Simulation summary

* Hg3ZnTe4 (space group I-42m): GAM (remark: without LO-TO splitting) highest phonon wavenumber at q = 0 (without LO–TO splitting) 134 cm⁻¹
* Al₇P₄Sb₃ (space group No. 146): BEEF-vdW calculated energy band gap 1.5 eV
* Ca₂MoSeO₈ (space group No. 82): r²SCAN (remark: doubtful) CBM effective mass 5.45 m_0
* HfTiNbSn (space group No. 99): PBEsol bulk modulus B 129 GPa
* In3AlS6 (space group Cm), at 6 GPa: rVV10 mean atomic volume 21 Å3/atom
* LaTaSi (space group No. 129), fixed LaZrSi cell: PBEsol ρ × λ parallel to the c axis 34.44 10⁻¹⁶ Ω m²
* Al₂In₂AsBi₃ (space group No. 25): PBEsol+D3(BJ) (remark: doubtful: it includes the strain energy of another functional's geometry) formation energy per atom 0.1 eV atom⁻¹
* La₃RuZn₂ (space group No. 123): AM05 (remark: doubtful: it includes the strain energy of another functional's geometry) formation energy per atom -0.2 eV atom⁻¹
* AuAlS₂ (space group No. 122): r²SCAN CBM effective mass 0.19 m_0
* KTlSn₂Br₆ (space group No. 146): PBEsol CBM effective mass 0.44 m_0
* trigonal barium disilicide, +2.4% uniaxial deformation along [0001]: HSE06 mean atomic volume 26 Å3/atom [observed: unstrained BaSi2 (P-3m1): volume 25.20 Å³/atom (diffraction)]
* Fr₂Se₂S (space group No. 36): rMS-RPBEl (remark: doubtful: it relaxed to a cell whose proportions differ from the given one's by over 8%) formation energy per atom -0.8 eV atom⁻¹